Task: estimate the PET-OMat-S (machine-learned potential) result for the (311) surface of CrIr3 [Pm-3m] (5.7 Å film).
Answer: surface energy γ 3.02 J m⁻²

Q: What does vdW-DF-C09 give for the (0 0 1) face of Y2HfO5 [Cmcm] (film thickness 16.1 Å)?
A: The electron affinity is 0.88 eV.

Task: estimate the r²SCAN-L result for SrIr2O6 [P-31m].
Answer: magnetic moment 0.23 μ_B/atom

Q: What does HSE03 give for a thin film exposing the (110) face of ZrNi2Ga (~8 Å thick, outermost Ga replaced by Al)?
A: The WF is 3.84 eV.

Q: What does GGA-PBEsol give for the (1 0 0) face of TiSi2C3 [Imm2] (film thickness 9.4 Å)?
A: The electron affinity is 3.91 eV.

Q: What does CAM-B3LYP give for ferrous dititanate [P-1]?
A: The calculated gap between the highest occupied and lowest unoccupied levels is 4.865 eV and the largest local magnetic moment (spin contribution) is 3.572 μ_B.

Q: What does HSE06+D3(BJ) give for a sheet of RhTeCl [C2/m] (1 layer)?
A: The IP is 6.43 eV.

Q: What does GGA-PBEsol give for the (10-11) face of SrOs2O6 [P-31m] (film thickness 6.8 Å)?
A: The IP is 4.09 eV.

Q: What does HSE give for the (11-20) face of ordered InP0.6As0.4 [R-3m] (film thickness 3.9 Å) (remark: doubtful)?
A: The calculated minimum vertical band gap is 0.292 eV.
When InP0.6As0.4 (alloy, F-43m) is measured, the band gap is 0.93 eV (film, 4 K, photoluminescence).

Q: What does LDA give for the (1 1 0) face of MgPdAuZn [F-43m] (film thickness 11.1 Å)?
A: The calculated electronic band gap is 0.00 eV.

Q: What does GGA-PBEsol give for As on the Mg site in dimagnesium silicate [I41/amd] (site fraction 1/8)?
A: The calculated largest gap near EF is 1.527 eV and the calculated gap between the highest occupied and lowest unoccupied levels is 0.275 eV.
Experiment gives undoped Mg2SiO4 (Pnma) an optical gap of 8.4 eV (optical absorption and reflectivity).

Task: estimate the r²SCAN result for Cd on the Y site in γ-YDS [P21/c] (site fraction 1/8).
Answer: net μ_spin per cell 1 μ_B and largest local magnetic moment (spin contribution) 0.177 μ_B

Q: What does PBEsol+D3(BJ) give for a free-standing 2D crystal of ordered BiOBr0.5I0.5 [P4mm] (1-layer-thick film)?
A: The effective mass of electrons is 0.21 m_e.

Task: estimate the BLYP result for the (0 0 1) face of epsilon-FeSi-type nickel monosilicide (film thickness 4.5 Å) (remark: doubtful: it includes the strain energy of another functional's geometry).
Answer: surface energy γ 0.32 J m⁻²

Task: estimate the MACE-MPA-0 (machine-learned potential) result for ZrWTa2C4 [P-1].
Answer: volume 11.4 Å³ per atom

Task: estimate the SG4 result for a neutral vacant Si site (next to 3 Ge and 1 Sn) in ordered Sn0.25Ge0.5625Si0.1875 [P1] (32-atom cell, chemical potentials of the pure elements) (remark: doubtful: it includes the strain energy of another functional's geometry).
Answer: defect formation enthalpy ΔHf 1.17 eV